Simulation summary

cubic spinel ZnIn2O4 by HSE06 → calculated direct gap Eg^dir 2.99 eV, calculated band gap including spin-orbit coupling 2.97 eV, mass per unit volume 6.71 g/cm3, energy relative to competing phases 29 meV per atom
SrNiF4 (Cmc21, orthorhombic) by r²SCAN+U → calculated direct gap Eg^dir 5.24 eV
In6Ti2O13 (R-3, rhombohedral) by r2SCAN → calculated direct gap Eg^dir 3.07 eV
Cu3Zn(P2O7)2 (P1, triclinic) by r²SCAN+U → calculated direct gap Eg^dir 2.52 eV
Ni2GeO4 (Fd-3m) by HSE06 → calculated direct gap Eg^dir 3.88 eV
MnPdO4 (I41md, tetragonal) by HSE06 → calculated direct gap Eg^dir 1.59 eV, calculated band gap including spin-orbit coupling 1.41 eV
ordered Mg0.5Cd0.5Se0.5S0.5 (P3m1, trigonal) by HSE06 → calculated direct gap Eg^dir 2.39 eV
MgTa2O6 (P42/mnm, tetragonal) by HSE06 → calculated direct gap Eg^dir 4.48 eV; vs lab value: optical gap 4.28 eV (at an unstated temperature, from the absorption edge in transmission, on a single crystal)
NaCaSiO3(OH) (P21, monoclinic) by HSE06 → calculated direct gap Eg^dir 6.29 eV
LiGeI3 (Cmc21) by HSE06+D3 → calculated direct gap Eg^dir 3.00 eV, mass per unit volume 4.93 g/cm3, energy relative to competing phases 24 meV per atom
Ba3MoO6 (P21/c) by HSE06 → calculated direct gap Eg^dir 3.65 eV
Ba3Lu2O6 (I4/mmm, tetragonal) by r²SCANh → calculated direct gap Eg^dir 3.64 eV, calculated band gap including spin-orbit coupling 3.55 eV, mass per unit volume 7.22 g/cm3, energy relative to competing phases 20 meV per atom
Ti3SnO8 (Cmmm, orthorhombic) by PBE0 → calculated direct gap Eg^dir 4.18 eV, calculated band gap including spin-orbit coupling 4.18 eV, mass per unit volume 5.04 g/cm3, energy relative to competing phases 47 meV per atom
ScMgSbTe (P63mc) by r²SCAN+rVV10 → calculated direct gap Eg^dir 1.12 eV
ZrSnF6 (Cmme) by HSE06 → calculated direct gap Eg^dir 5.34 eV
CdI2-type ZrSe2 by optB86b-vdW → calculated direct gap Eg^dir 1.03 eV; vs lab value: smallest direct gap 1.61 eV
Al4GeO8 (C2/m) by HSE06 → calculated direct gap Eg^dir 6.05 eV, calculated band gap including spin-orbit coupling 5.99 eV, mass per unit volume 4.00 g/cm3, energy relative to competing phases 13 meV per atom; vs lab value: Al4GeO8 (phase not stated): density 3.63 g/cm³
trirutile Al2TeO6 by HSE06 → calculated direct gap Eg^dir 4.41 eV, calculated band gap including spin-orbit coupling 4.41 eV, mass per unit volume 5.35 g/cm3, energy relative to competing phases -124 meV per atom
ZnSn(BO3)2 (R-3, rhombohedral) by r²SCANh → calculated direct gap Eg^dir 5.43 eV, calculated band gap including spin-orbit coupling 4.98 eV, mass per unit volume 5.24 g/cm3, energy relative to competing phases 13 meV per atom
BaGa2Sb2O7 (C2, monoclinic) by HSE06 → calculated direct gap Eg^dir 4.32 eV
In2MoO6 (P42/mnm, tetragonal) by HSE06 → calculated direct gap Eg^dir 2.40 eV, calculated band gap including spin-orbit coupling 2.40 eV, mass per unit volume 6.37 g/cm3
SnPN3 (P21) by HSE06 → calculated direct gap Eg^dir 4.28 eV, mass per unit volume 4.67 g/cm3, energy relative to competing phases 238 meV per atom
Li2TiO3 (C2/m, monoclinic) by HSE06 → calculated direct gap Eg^dir 4.78 eV
In2SiO5 (Pnnm) by HSE06 → calculated direct gap Eg^dir 4.02 eV, mass per unit volume 4.90 g/cm3, energy relative to competing phases 52 meV per atom